Computed values

Calculations on sodium monosilicide (NaSi) in No. 218 with r²SCAN (remark: without LO-TO splitting) yield a highest zone-center phonon frequency of 502 cm-1. As measured, NaSi (C2/c) has a highest zone-centre phonon of 480 cm⁻¹ (powder, Raman at ambient conditions).
Calculations on NaTCM (NaC4N3) in No. 2 with r²SCAN (remark: without LO-TO splitting) yield a highest zone-center phonon frequency of 2303 cm-1.
With r²SCAN+D4, we obtain for 1T'''-molybdenum(IV) sulfide (remark: without LO-TO splitting) a highest zone-center phonon frequency of 476 cm-1. Measurements on MoS2 (P63/mmc) find a highest zone-centre phonon of 470 cm⁻¹ (300 K, infrared reflectivity).
With r²SCAN, we obtain for lithium cyanide (LiCN) in No. 186 (remark: without LO-TO splitting) a highest zone-center phonon frequency of 2158 cm-1.
With PBEsol+U, we obtain for Ba2FeO4 in No. 64 (remark: without LO-TO splitting) a highest zone-center phonon frequency of 559 cm-1.
With r²SCAN+U, we obtain for delafossite CuCoO2 in No. 166 (remark: without LO-TO splitting) a highest zone-center phonon frequency of 741 cm-1.
Calculations on Ag5(HF2)2F8 in No. 12 with PBEsol (remark: without LO-TO splitting) yield a highest zone-center phonon frequency of 1625 cm-1.
With r²SCAN, we obtain for Be3P4O13 in No. 1 (remark: without LO-TO splitting) a highest zone-center phonon frequency of 1293 cm-1.
Calculations on scheelite-type hafnium orthosilicate with r²SCAN (remark: without LO-TO splitting) yield a highest zone-center phonon frequency of 900 cm-1. When HfSiO4 (I41/amd) is measured, the highest zone-centre phonon is 1018 cm⁻¹ (Raman spectroscopy).
With HSE06, we obtain for BaSrZr2O6 in I-42m (remark: without LO-TO splitting) a highest zone-center phonon frequency of 806 cm-1.
Calculations on BaPa2O6 in No. 123 with r²SCAN (remark: without LO-TO splitting) yield a highest zone-center phonon frequency of 730 cm-1.
With r²SCAN+U, we obtain for Cs4Mo2O7(O2) in No. 1 (remark: without LO-TO splitting) a highest zone-center phonon frequency of 949 cm-1.